| compound | space group | case | theory | remark | result | expt. |
|---|---|---|---|---|---|---|
| TlCu6Pd25S14 | #8 | (001) face | r2SCAN meta-GGA | on the TlPd2 side of (001), next to Pd | barrier to splitting adsorbed H2 in r2SCAN 0.43 eV; transition-state energy for splitting H2 in r2SCAN -0.06 eV; energy of H2's fragments side by side in r2SCAN -0.07 eV | - |
| Ba12Zr9Mo2O36 | #164 | - | r2SCAN meta-GGA | - | density 6.11 g/cm³; energy above competing phases 15 meV/atom; cohesive energy 6.60 eV/atom | - |
| Ni13Ir8B8 | Fm-3m | - | r2SCAN meta-GGA | - | magnetic moment 0.15 μB/atom | - |
| aeschynite-type YFeWO6 | - | - | r2SCAN+U | - | volume 11.6 Å³/atom | - |
| LiTl4F5 | #87 | - | r2SCAN meta-GGA | - | shear modulus 12 GPa; Young's modulus 31 GPa | - |
| K2S | #189 | - | r2SCAN+rVV10 | - | volume 29.7 Å³/atom | K2S (Fm-3m): volume = 33.65 Å³/atom (diffraction) |
| Fe5As4 | #87 | - | r2SCAN meta-GGA | - | computed band gap 0.00 eV | - |
| KBaPdTaO6 | #58 | (010) face | r2SCAN+rVV10 | may be polar | surface energy 1.43 J/m2 | - |
| ScMo3B8 | #69 | - | r2SCAN meta-GGA | - | volume 8.9 Å³/atom | - |
| CoNi2Si3 | #65 | (201) face | r2SCAN meta-GGA | - | work function 4.76 eV | - |
| TlNi2GeO3(AsO4) | #148 | - | r2SCAN+U+rVV10 | - | formation energy -1.47 eV/atom | - |
| MgO2 | Pa-3 | (100) surface | r2SCAN meta-GGA | - | surface energy 1.04 J/m2 | - |